DFT results

## SnS2 (space group Pbca), constrained to the ZrS2 lattice
DFT-PBEsol results
remark: without LO-TO splitting
highest-frequency Γ mode without LO–TO splitting: 358 1/cm
measured: unstrained SnS2 (P-3m1): highest zone-centre phonon 339 cm⁻¹ (single crystal, room-temperature far-infrared reflectivity)

## NaTlZnS2 (space group C2/m)
DFT (r2SCAN) results
electron band mass: 0.53 m_e

## BaLaZn2Si2 (space group P-3m1)
rMS-RPBEl results
formation energy per atom: -0.49 eV atom⁻¹

## ordered Cd0.5Zn0.5S0.75Se0.25 (space group Cmm2), uniaxial strain ∥ [010]: +2.4%
DFT (r2SCAN) results
strain energy: 2.659 meV/atom
stress along the uniaxial loading direction (positive for tension): 1.527 GPa

## Sc4Zr2In2ON (space group I4/mmm)
DFT (r2SCAN) results
remark: without LO-TO splitting
highest-frequency Γ mode without LO–TO splitting: 511 1/cm

## wolframite-type ScTaO4 (space group P2/c), uniaxial strain ∥ [100]: -2%
r2SCAN+D3(BJ) results
wavenumber of the lowest-lying optical phonon at the Brillouin zone centre (negative if imaginary): 117.1 1/cm
mean high-frequency relative permittivity: 4.666
mean long-wavelength refractive index: 2.160

## L12 TiAl3, uniaxial strain ∥ [110]: +0.5%
PET-OMAD-S (machine-learned potential) results
cell volume per atom: 15.4 A^3/atom

## Zr6ScGa2N3 (space group C2/m)
BEEF-vdW results
D(E) averaged from about 0.4 eV below to about 0.4 eV above EF: 0.783 states/eV per atom

## Ta2Se (space group P4/nmm), uniaxial strain ∥ [110]: -0.8%
DFT-PBEsol results
D(E) averaged from about 0.2 eV below to about 0.2 eV above EF: 0.680 states/eV per atom

## AlSiCN (space group P3m1), at p = 4 GPa
GW (G0W0@r2SCAN) results
calculated Eg: 4.74 eV

## YPtGe (space group P63mc)
MACE-MPA-0 (machine-learned potential) results
modulus of rigidity (Hill average): 42.09 GPa
Young's modulus (Voigt–Reuss–Hill average): 111.8 GPa
second-order elastic constant C11: 190.6 GPa
second-order elastic constant C12: 117.1 GPa
second-order elastic constant C13: 74.54 GPa
second-order elastic constant C33: 118.1 GPa

## WMoRu3Ir3 (space group Amm2)
PET-OMAD-S (machine-learned potential) results
remark: without LO-TO splitting
highest-frequency Γ mode without LO–TO splitting: 243 1/cm

## AgZrZn2 (space group Amm2)
DFT-PBEsol results
calculated Eg: 0.00 eV

## Nb4AsP3 (space group Pmm2), -3% biaxial strain in the (001) plane
DFT (r2SCAN) results
calculated Eg: 0.00 eV

## ZnTlAs3O6 (space group R3)
DFT (r2SCAN) results
wavenumber of the lowest-lying optical phonon at the Brillouin zone centre (negative if imaginary): 37.09 1/cm

## ordered Al0.5Ga0.5P0.25As0.5Sb0.25 (space group P1)
hybrid DFT (HSE06) results
average distance between Al and its 4 nearest neighbours: 2.489 angstrom

## TiTaRu2 (space group Cmcm)
DFT (r2SCAN) results
calculated Eg: 0.00 eV

## Ga2NP (space group R3m), biaxial ε∥ = -1.5%, (0001) plane
hybrid DFT (HSE06) results
strain energy: 4.740 meV/atom
avg. in-plane stress (+ = tension): -3.630 GPa

## Hf3Zr3As3PN2 (space group Cm)
DFT (r2SCAN) results
D(E) averaged from about 0.4 eV below to about 0.4 eV above EF: 0.161 states/eV per atom
highest Gamma-point phonon wavenumber of the calculated cell: 445.5 1/cm
mixing energy relative to HfZrAsP and HfZrAsN in the R3m structure: 50.53 meV/atom

## ordered NaMg0.5Hg0.5F3 (space group R3), uniaxial strain ∥ [1-100]: -1%
DFT (r2SCAN) results
average Poisson strain: 0.392 %

## NbCu (space group P4/mmm)
hybrid DFT (HSE06) results
D(E) averaged from about 0.2 eV below to about 0.2 eV above EF: 0.597 states/eV per atom
mean Fermi velocity ⟨vF⟩: 6.741 10⁵ m/s

## ordered In0.5Ga0.25Al0.25Sb (space group Amm2)
DFT (r2SCAN) results
wavenumber of the lowest-lying optical phonon at the Brillouin zone centre (negative if imaginary): 35.98 1/cm
Tr(κL)/3 at 300 K: 14.81 W/(m K)
isotopically pure lattice thermal conductivity κ_pure at 300 K, averaged over x, y and z: 14.94 W/(m K)

## CdTiN2 (space group R-3m)
DFT-PBEsol results
hole effective mass (harmonic mean over directions): 0.309 m_e
modulus of rigidity (Hill average): 66.30 GPa
Young's modulus (Voigt–Reuss–Hill average): 179.6 GPa
second-order elastic constant C11: 389.9 GPa
second-order elastic constant C12: 124.0 GPa

## YScAl2N4 (space group C2/m)
DFT (r2SCAN) results
shortest N–neighbor distance in the first coordination shell: 2.046 angstrom
longest N bond length in the first coordination shell: 2.425 angstrom

## Rb2TiF6 (space group Fm-3m)
DFT-PBEsol results
onset energy of strong light absorption (abs. coeff. 10/μm): 5.329 eV
R(589 nm): 5.468 %
RI at 589 nm: 1.610
extinction coefficient k at 589 nm: 0.000
RI at 193 nm: 1.579

## K2TiTeO6 (space group Fm-3m)
DFT-PBEsol results
formation energy per atom: -2.00 eV atom⁻¹

## HfV2B6 (space group P6/mmm)
HSE12 results
D(E) averaged from about 0.2 eV below to about 0.2 eV above EF: 0.238 states/eV per atom
modulus of rigidity (Hill average): 255.2 GPa
Young's modulus (Voigt–Reuss–Hill average): 593.4 GPa
second-order elastic constant C11: 699.3 GPa
second-order elastic constant C12: 95.73 GPa
second-order elastic constant C13: 142.8 GPa

## Ti2Cu2C (space group R-3m)
MACE-MPA-0 (machine-learned potential) results
wavenumber of the lowest-lying optical phonon at the Brillouin zone centre (negative if imaginary): 87.51 1/cm

## Hg3ZnSe2Te2 (space group Amm2)
hybrid DFT (HSE06) results
cell volume per atom: 30.6 A^3/atom

## RbSiH2 (space group C2), biaxially strained by +2% in the (100) plane, cell otherwise fixed
DFT-PBEsol results
static dielectric constant ε0: 6.2

## BaLaTe2 (space group R-3m)
SevenNet-0 (machine-learned potential) results
cell volume per atom: 39.3 A^3/atom

## MgZr3N (space group Pm-3m)
hybrid DFT (HSE06) results
formation energy per atom: -0.77 eV atom⁻¹